Calculated properties

| crystal | symmetry | case | method | electron affinity [eV] | experiment |
|---|---|---|---|---|---|
| Cd2Hg2ZnTe5 | I-4m2 | (100) surface, 9.1 Å film | r2SCAN+D3(BJ)-ATM | 4.06 | - |
| MoTe2 | P-6m2 | sheet, 2 layers | revTPSS | 3.89 | MoTe2 (P63/mmc): electron affinity 4.14 eV (film, 5.6 nm, UPS valence edge combined with the Tauc gap) |
| (110) SrHN surface | I4mm | 10.6 Å film | DFT-HSE06 | 1.02 | - |
| Ba3WO6 | C2/m | (010) surface, 12.1 Å film | DFT-HSE06 | 1.71 | - |